{"formula": "SrPtZn", "sg": "P-6m2", "case": "(11-20) surface, 6.5 Å film", "xc": "HSE12s+SOC", "calculated electronic band gap [eV]": 0.0}
{"formula": "Sr8SnPbO12", "sg": "R-3", "xc": "MN15", "calculated electronic band gap [eV]": 5.2}
{"formula": "Li2ZnSi (0001)", "sg": "P6_3/mmc", "case": "film 12.2 angstroms in thickness", "xc": "HSE06", "calculated electronic band gap [eV]": 0.0}
{"formula": "Mg3BN3 (110)", "sg": "P4/mmm", "case": "film 8.7 angstroms in thickness", "xc": "HSE06", "calculated electronic band gap [eV]": 1.6}
{"formula": "KMnO4", "sg": "Pnma", "xc": "PBEsol", "calculated electronic band gap [eV]": 2.0}
{"formula": "YRh2Ga2", "case": "film, in (100) orientation,, thickness ≈ 8 Å, indices referred to the ordered cell, Zn substituted for the outermost Ga", "xc": "HSE06", "calculated electronic band gap [eV]": 0.0}
{"formula": "MnAuAg (100)", "sg": "I4mm", "case": "film 8.3 angstroms in thickness", "xc": "PBEsol+DMFT", "calculated electronic band gap [eV]": 0.0}
{"formula": "MgZn4Se4Te (010)", "sg": "Cm", "case": "film 8.2 angstroms in thickness", "xc": "HSE06", "calculated electronic band gap [eV]": 3.0}
{"formula": "SrMg2Ag4", "case": "film, in (100) orientation,, thickness ≈ 11 Å, indices referred to the ordered cell, Au substituted for the outermost Ag", "xc": "HSE06", "calculated electronic band gap [eV]": 0.0}
{"formula": "TaNb5W2", "sg": "I4/mmm", "case": "(100) surface, 6.9 Å film", "xc": "HSE06", "calculated electronic band gap [eV]": 0.0}
{"formula": "HfTa2TiSi2", "sg": "Pmc21", "xc": "r2SCAN", "calculated electronic band gap [eV]": 0.0}
{"formula": "Cs2AgPbBrCl5", "sg": "I4", "xc": "HSE06", "calculated electronic band gap [eV]": 0.0}
{"formula": "DyVO4", "sg": "I4_1/a", "xc": "TM", "calculated electronic band gap [eV]": 0.0, "measured": "DyVO4 (I41/amd): optical gap = 3.72 eV (roughly, at an unstated temperature, by diffuse reflectance, on a polycrystal)"}
{"formula": "Cr3N", "sg": "P6322", "xc": "HSE12s", "calculated electronic band gap [eV]": 0.0}
{"formula": "LiAuH2", "sg": "R-3m", "xc": "HSE06", "calculated electronic band gap [eV]": 1.0}
{"formula": "LaOBr", "case": "film, in (101) orientation,, ≈14 Å thick, La → Bi substitution at the outermost La sites", "xc": "PBEsol", "calculated electronic band gap [eV]": 2.3}